According to LDA, Sn₇Ge₉ (P3m1) (remark: doubtful: it includes the strain energy of another functional's geometry) has a formation energy of 0.08 eV/atom.

At the MN15-L level, SnAlCu₄ (F4̄3m) (remark: doubtful) shows a density of states within about 0.2 eV of the Fermi level of 0.274 states/eV per atom.

At the BEEF-vdW level, SnMgO₃ (P2₁/m) (-0.8% strain applied along the [010] axis) shows an energy relative to the unstrained cell of 0.585 meV/atom and a uniaxial stress, positive in tension of -1.562 GPa.

At the HISS level, MgHf₅ (P4/mmm) shows a theoretical band gap of 0.00 eV.

At the r²SCAN level, MoLuO₄Cl (P1̄) shows a longest distance from Cl to its first shell of neighbours of 2.689 Å.

At the LDA level, A-type La₂O₃ shows a theoretical band gap of 3.73 eV. As measured, La2O3 (P-3m1) has a band gap of 5.5 eV (optical edge).

At the r²SCAN level, K₃Cs₃Br₂ClI₃ (Cm) shows a volume of 45.5 Å³/atom.

At the rVV10 level, Zr₂TiS₃Se₃ (P3m1) (at the lattice parameters of HfZr₂S₃Se₃) shows a theoretical band gap of 0.33 eV.

According to r²SCAN, half-Heusler MgCuSb (F-43m) has a density of 5.881 g/cm³, a mean distance to the nearest neighbour of 2.679 Å, a lattice constant a of 6.186 Å and a mean distance from the Mg site to its 4 nearest neighbours of 2.679 Å. Measurements on MgCuSb (F-43m) find a = 6.164 Å (cubic).

According to PET-OMAD-S (machine-learned potential), half-Heusler PtHfGe (+1.2% strain applied along the [001] axis) (remark: without LO-TO splitting) has a highest zone-center phonon frequency of 181 cm-1.

According to r²SCAN, K2InLiTeSe (I212121) (on the lattice of K2NaLiTeSe) has a mean distance to the nearest neighbour of 3.018 Å and a mean distance from the In site to its 4 nearest neighbours of 3.012 Å.

According to PBEsol, WHf₂N (Immm) has a density of states within about 0.2 eV of the Fermi level of 0.567 states/eV per atom and a mean Fermi velocity of 3.347 10⁵ m/s.

At the PBEsol level, Zn₂LaBaGe₂ (P3̄m1) shows a density of states within about 0.2 eV of the Fermi level of 0.610 states/eV per atom, a shear modulus (Hill average) of 40.97 GPa, a Young's modulus (Hill average) of 100.1 GPa, an elastic constant C11 of 132.2 GPa, an elastic constant C12 of 31.27 GPa and an elastic constant C13 of 32.93 GPa.

At the r²SCAN level, NiV2Te4 (C2/m) shows a lowest optical phonon at the zone centre (negative if imaginary) of 66.76 cm⁻¹.

According to r²SCAN+D4, Cu₂LuLaO₂Se₂ (P4mm) (ε_biax = +2% in the (100) plane) has an energy relative to the unstrained cell of 7.039 meV/atom and a mean in-plane stress, positive in tension of 3.281 GPa.

According to r²SCAN, ZnTiZr (I4mm) has a volume of 18.2 Å³/atom.

At the PBEsol level, RuLu₂P (Amm2) (remark: without LO-TO splitting) shows a highest zone-center phonon frequency of 334 cm-1.

According to MACE-MPA-0 (machine-learned potential), RhAuMg₂ (Fm3̄m) has a volume of 16.3 Å³/atom.

According to CAM-B3LYP, Rb2SO2F4 (I4/mmm) has a theoretical band gap of 9.73 eV.

At the LDA level, PbNiPtCd (F4̄3m) shows a lowest optical phonon at the zone centre (negative if imaginary) of 84.01 cm⁻¹.

According to r²SCAN, PbAgRbF₆ (P312) (at the lattice parameters of CsAgPbF₆) has a static dielectric constant of 6.2.

At the HSE06 level, Bi₂In₂AuAg (F222) (remark: doubtful: it relaxed to a cell whose proportions differ from the given one's by over 8%) shows a volume of 25.1 Å³/atom.

At the r²SCAN level, Al₃In₂Sb₅ (I4̄m2) (under 1 GPa) shows a lowest optical phonon at the zone centre (negative if imaginary) of 38.89 cm⁻¹.

At the optB88-vdW level, Ga₄Se₅S (Cm) (remark: doubtful: it includes the strain energy of another functional's geometry) shows a formation energy of -0.58 eV/atom.